First-principles data

Within r²SCAN+D4, a neutral Cu vacancy in KCuF3 (Pm-3m) (40-atom cell) is found to have a density of states within about 0.4 eV of the Fermi level of 0.309 states/eV per atom.
Within HISS+SOC, rhombohedral Ag2RhI6 (No. 148) is found to have a density of states within about 0.4 eV of the Fermi level of 0.587 states/eV per atom.
trigonal ordered Hf0.5Ti0.5SeTe (No. 156) was studied in vdW-DF3-opt2, where its density of states within about 0.4 eV of the Fermi level equals 0.421 states/eV per atom.
orthorhombic Y4Sb3Te (No. 65) was studied in PBEsol, where its theoretical band gap equals 0.0 eV.
monoclinic Ta3Nb2VC6 (No. 12) was studied in r2SCAN, where its density of states within about 0.4 eV of the Fermi level equals 0.395 states/eV per atom.
Within PET-MAD-S 1.6 (machine-learned potential), tin substituting for aluminum (Sn(Al)) in trigonal ordered In0.75Al0.25As0.25Sb0.75 (No. 156) (1 in 4) is found to have a substitution energy of 0.7 eV.
Within r2SCAN, tetragonal TlAlPo2(101) surface (No. 140) (10.7 Å film) is found to have an ionization energy of 5.0 eV.
Gold substituting for silicon (Au(Si)) in chalcopyrite MgSiAs2 (25% Au) was studied in HSE06, where its theoretical widest gap near the Fermi level equals 0.652 eV and its theoretical gap between filled and empty levels equals 0.000 eV. When undoped MgSiAs2 (I-42d) is measured, the optical gap is 1.83 eV (at an unstated temperature).
tetragonal YPd2Sn2 (No. 129) was studied in rev-vdW-DF2 (remark: doubtful: it includes the strain energy of another functional's geometry), where its formation energy equals -0.7 eV per atom.
A neutral O vacancy (site 4 of 4) in HZn2BO4 (P21) (32-atom cell) was studied in r2SCAN, where its mean outward shift of the defect site's first shell of neighbours equals -0.141 Å and its largest shift of a host atom equals 0.511 Å.
Within HSE06, laurionite-type BaHOI is found to have a theoretical widest gap near the Fermi level of 5.133 eV and a theoretical gap between filled and empty levels of 5.133 eV.
rhombohedral MgScS2(10-10) surface (No. 166) (10.4 Å film) was studied in r2SCAN, where its work function equals 4.0 eV.
Arsenic substituting for germanium (As(Ge)) (site 12 of 13) in triclinic SnGe13 (No. 1) (1 in 26) was studied in HSE06, where its density of states within about 0.4 eV of the Fermi level equals 0.158 states/eV per atom.
VTaGe (P-62m) was studied in MACE-MPA-0 (machine-learned potential), where its volume equals 15 Å³ per atom.
Palladium substituting for silver (Pd(Ag)) (site 3 of 3) in rhombohedral Ag3Cu3Al (No. 160) (1 in 12) was studied in r²SCAN+SOC (remark: doubtful: it includes the strain energy of another functional's geometry), where its substitution energy equals -0.5 eV.
monoclinic Sr2Bi2O2Te3(010) surface (No. 12) (4.2 Å film) was studied in HISS+SOC (remark: doubtful: it includes the strain energy of another functional's geometry), where its surface energy equals 0.3 J/m².
tetragonal BaTiRhP2 (No. 119) was studied in PET-MAD-S 1.6 (machine-learned potential), where its bulk modulus equals 74 GPa.
The (001) surface of Pd8CuSi2 (Immm) (17.1 Å film) was studied in r2SCAN, where its density of states within about 0.2 eV of the Fermi level equals 0.401 states/eV per atom.
Within r2SCAN, the neutral lithium interstitial (Li(i)) in monoclinic PbCd5S3Se3 (No. 8) (36-atom cell) (remark: doubtful: the moment doesn't fit the electron count, so bands are partly filled on this k-mesh) is found to have a net spin moment of the cell of 0.750 μB and a largest spin moment on one atom of 0.118 μB.
Within DD-RSH-CAM, sodium substituting for magnesium (Na(Mg)) (site 2 of 2) in monoclinic ordered Mg0.75Zn0.25O (No. 15) (1 in 12) (remark: doubtful: the k-mesh, or the interpolation on it, may be too coarse) is found to have a theoretical widest gap near the Fermi level of 4.992 eV, a theoretical gap between filled and empty levels of 0.000 eV, a net spin moment of the cell of 0.500 μB and a largest spin moment on one atom of 0.164 μB.
Within PBEsol, tetragonal Tb2BiO2(100) surface (No. 139) (5.8 Å film) is found to have a work function of 3.1 eV.
A neutral indium vacancy (V(In)) (site 2 of 4) in triclinic ordered In0.5Al0.5P0.5Sb0.5 (No. 1) (32-atom cell) was studied in PBEsol+SOC (remark: doubtful: the moment doesn't fit the electron count, so bands are partly filled on this k-mesh), where its net spin moment of the cell equals 1.78 μB, its largest spin moment on one atom equals 0.197 μB and its largest orbital moment on one atom, in size equals 0.008 μB.
monoclinic Y3In3Ga2N8 (No. 6) was studied in DD-r²SCANH, where its theoretical widest gap near the Fermi level equals 2.007 eV and its theoretical gap between filled and empty levels equals 2.007 eV.
Within TM, the (10-10) surface of Pd2AuZn6 (P-62m) (12.7 Å film) is found to have a work function of 4.6 eV.
Within LDA, BeZnSe2 (Pmn21) (remark: doubtful: it includes the strain energy of another functional's geometry) is found to have a formation energy of -0.7 eV per atom.
Within HSE06+D3(BJ), a freestanding sheet of orthorhombic TaGeTe4 (No. 36) (2 layers) is found to have a work function of 4.6 eV.
orthorhombic MgSnO3 (No. 63) was studied in r2SCAN, where its formation energy equals -2.2 eV per atom.
monoclinic La8Bi2As3PTe2 (No. 12) was studied in PBEsol, where its volume equals 31 Å³ per atom.
Within HSE06, a (100) film of Ba3Al2Sn2 (about 11 Å thick, with Ga for the outermost Al) is found to have a density of states within about 0.2 eV of the Fermi level of 0.648 states/eV per atom.
Within MS1, gallium substituting for titanium (Ga(Ti)) in hexagonal Ti3Se4 (No. 176) (8.33% Ga) is found to have a density of states within about 0.4 eV of the Fermi level of 0.615 states/eV per atom.
Hafnium substituting for titanium (Hf(Ti)) (site 4 of 5) in monoclinic Ti5VC2N4 (No. 8) (1 in 15) was studied in mBEEF (remark: doubtful: it includes the strain energy of another functional's geometry), where its substitution energy equals -0.1 eV.
Within r²SCAN+SOC, silver substituting for platinum (Ag(Pt)) in FeSi-type PtAl (1 in 16) is found to have a density of states within about 0.4 eV of the Fermi level of 0.115 states/eV per atom.